Simulation summary

At the MACE-MPA-0 (machine-learned potential) level, tiemannite (mercuric selenide) ((111)-plane biaxial strain: -1.2%) shows an atomic volume of 30.6 A^3/atom. Experiment gives unstrained HgSe (F-43m) a volume of 28.07 Å³/atom (diffraction). According to PET-OMat-S (machine-learned potential), palladium silicide (Pd2Si) (#225) ((001)-plane biaxial strain: +1%) has an atomic volume of 15.8 A^3/atom. Experimentally, unstrained Pd2Si (P-62m) has a volume of 13.94 Å³/atom (diffraction). According to DFT-PBE, SnSi3 (tin silicide) (#5) has an atomic volume of 21.4 A^3/atom. According to DFT-PBEsol, Ni3In2PBr (#160) ((0001)-plane biaxial strain: +2%) has an atomic volume of 16.8 A^3/atom.